monoclinic ScSbSe<sub>3</sub> in P2<sub>1</sub>/m, +1% strain applied along the [100] axis / HSE06+D3(BJ) / volume 24.9 Å³ per atom
tetragonal Al<sub>2</sub>BAs<sub>3</sub> in I-4m2 / TM / volume 19.4 Å³ per atom
KYTe2 in R-3m / PBEsol / volume 34.3 Å³ per atom
Cd2SnO4 in Pbam / CHGNet 0.3.0+D3(BJ) (machine-learned potential) / volume 13.0 Å³ per atom; vs measured: volume = 12.51 Å³/atom (diffraction)
TaAl2 in P4/mmm / vdW-DF3-opt2 / volume 21.0 Å³ per atom
orthorhombic ScIn<sub>2</sub>Ga<sub>2</sub>N<sub>5</sub> in Imm2 / PET-MAD-S 1.6+D3(BJ) (machine-learned potential) / volume 13.5 Å³ per atom
rhombohedral CdAs<sub>2</sub>PbO<sub>6</sub> in R3 / MACE-MPA-0 (machine-learned potential) / volume 17.8 Å³ per atom
monoclinic CsRb<sub>2</sub>InBr<sub>2</sub>Cl<sub>2</sub> in P2/m / HSE06 / volume 40.7 Å³ per atom
tetragonal Mg<sub>2</sub>SSe in I-42d / PBEsol / volume 24.3 Å³ per atom
MnAl5 in Amm2 / TM / volume 14.0 Å³ per atom
rhombohedral Ag<sub>3</sub>NO<sub>3</sub>Se in R3c / r2SCAN / volume 14.9 Å³ per atom
IrAl6Si2 in P-62m / PBEsol / volume 15.9 Å³ per atom
tetragonal LaCu<sub>2</sub>P<sub>2</sub> in I4/mmm / LDA / volume 16.0 Å³ per atom
monoclinic Pb<sub>2</sub>Sn<sub>2</sub>HgS<sub>5</sub> in Cm / r2SCANh / volume 25.9 Å³ per atom
rhombohedral ZnSnF<sub>6</sub> in R-3 / PET-MAD-S 1.6+D3(BJ) (machine-learned potential) / volume 12.9 Å³ per atom; vs measured: volume = 13.55 Å³/atom (diffraction)
TaNb3W2Zn2 in I4mm / PBEsol / volume 16.1 Å³ per atom
trigonal CsKZrF<sub>6</sub> in P312, -1.5% (10-10) biaxial strain / PET-MAD-S 1.6 (machine-learned potential) / volume 22.8 Å³ per atom
Sc2SnSb in R-3m / PBEsol / volume 24.4 Å³ per atom
tetragonal K<sub>2</sub>MnCl<sub>4</sub>Br<sub>2</sub> in I4/mmm / PET-OMat-S (machine-learned potential) / volume 28.8 Å³ per atom
hexagonal NbAuAl in P-6m2 / r2SCAN / volume 16.9 Å³ per atom
trigonal MgCdZnO<sub>3</sub> in P-3m1 / PBEsol / volume 10.6 Å³ per atom
rhombohedral Pb<sub>3</sub>Sn<sub>2</sub>SeTe<sub>4</sub> in R-3m / MACE-MPA-0 (machine-learned potential) / volume 33.3 Å³ per atom
cubic Ge<sub>5</sub>Si<sub>3</sub> in P-43m / optB86b-vdW / volume 22.4 Å³ per atom
rhombohedral CaTaN<sub>2</sub> in R-3m / PBEsol / volume 11.8 Å³ per atom